Simulation summary

Compound	Space group	Functional	Result	measured
monoclinic Fe2VO4	C2/m, No. 12	r2SCAN+U	largest local moment 3.71 μB; volume magnetization μ0M 0.15 T	Fe2VO4 (cubic inverse spinel, Fd-3m): saturation moment per atom = 0.1043 μB (powder, 77 K, magnetometry)
hexagonal Sc3Ti2Pt3	P63/mcm, No. 193	r²SCAN	largest local moment 0.54 μB; volume magnetization μ0M 0.18 T; abs((N_↑ − N_↓)/(N_↑ + N_↓)) at EF 6 %	-